Q: What does r2SCAN give for AlCdAsS (R3m)?
A: The volume is 23.9 Å³/atom.

Q: What does r2SCAN give for Mn5Cu2NdO12 (Immm)?
A: The volume is 9.8 Å³/atom.

Task: estimate the r2SCAN result for PmPd2Au4 (I4/mmm).
Answer: volume 18.7 Å³/atom

Q: What does r2SCAN give for Hf4N3 (C2/m)?
A: The volume is 13.2 Å³/atom.

Task: estimate the HSE06 result for BiBa6P3 (P21/m).
Answer: volume 40.7 Å³/atom

Task: estimate the r2SCAN result for Ba3Si2As4 (C2/c).
Answer: volume 30.7 Å³/atom
Experimentally, it has a volume of 30.00 Å³/atom (diffraction).

Task: estimate the r2SCAN+rVV10 result for Ge2Te2S (Cmc21).
Answer: volume 25.6 Å³/atom

Task: estimate the r2SCAN0 result for CaO.
Answer: volume 13.7 Å³/atom
In the lab, CaO (Fm-3m) shows a volume of 13.95 Å³/atom (298 K, diffraction).